crystal & symmetry & functional & remark & energy of formation [eV/atom] & measured \\
\hline
Ti$_{2}$MoZn & Fm-3m & r²SCAN+SOC & - & -0.2 & - \\
TiWIrAl3 & Amm2 & hybrid DFT (HSE06) & - & -0.5 & - \\
Ta$_{2}$HfW$_{5}$ & P-4m2 & DFT (PBEsol) & - & 0.0 & - \\
Zr4Si4SeS3 & I4mm & DFT (PBEsol) & - & -1.3 & - \\
PbHgTeSe & Cm & DFT (r2SCAN) & - & -0.3 & - \\
AgInTeSe & I2$_{1}$2$_{1}$2$_{1}$ & SevenNet-0 (machine-learned potential) & - & -0.4 & - \\
Mg$_{2}$PtAg & Cmmm & hybrid DFT (HSE06) & - & -0.6 & - \\
BaCaMgTe$_{3}$ & Cmcm & DFT (r2SCAN) & - & -1.7 & - \\
W$_{3}$Ti & Ama2 & DFT (r2SCAN) & - & 0.1 & - \\
RuCu2Al2 & P3m1 & DFT (r2SCAN) & - & -0.2 & - \\
Mn$_{2}$W & C2/m & DFT (PBEsol) & - & 0.1 & - \\
MgAu$_{2}$SnTe$_{4}$ & I-4 & DFT-LDA & - & -0.1 & - \\
Sn$_{4}$Ge$_{2}$Si$_{3}$C$_{3}$ & P1 & DFT (r2SCAN) & - & 0.6 & - \\
Cu2HgSiSe4 & I-42m & OFR2 & doubtful: it includes the strain energy of another functional's geometry & -0.3 & - \\
LiK$_{2}$BiF$_{6}$ & R-3 & PET-MAD-S 1.6 (machine-learned potential) & - & -2.9 & - \\
LuSeF & P-6m2 & hybrid DFT (HSE06) & doubtful: it includes the strain energy of another functional's geometry & -2.9 & - \\
V$_{2}$Ag$_{2}$C & R-3m & PET-OMat-S (machine-learned potential) & - & -0.2 & - \\
LiCaCl3 & R3c & r²SCAN+D3(BJ)-ATM & doubtful: it includes the strain energy of another functional's geometry & -2.5 & - \\
barium metavanadate & C2/m & DFT (PBEsol) & - & -2.6 & BaV2O6 (C222): formation enthalpy = -2.63 eV/atom (298 K, thermochemical tables) \\
Ti$_{4}$V$_{2}$C$_{3}$ & P31m & DFT (r2SCAN) & - & -0.7 & - \\
Cu$_{2}$In$_{4}$SbAsTe$_{4}$ & C222 & DFT (r2SCAN) & - & -0.3 & - \\
Zr$_{2}$GaSb$_{3}$ & P-4m2 & r²SCAN-L & doubtful: it includes the strain energy of another functional's geometry & -0.6 & - \\
CuZn$_{2}$Ga & Pmm2 & optB88-vdW & - & 0.0 & - \\
MoNi$_{2}$Ru & P4/mmm & MACE-MPA-0 (machine-learned potential) & - & 0.1 & - \\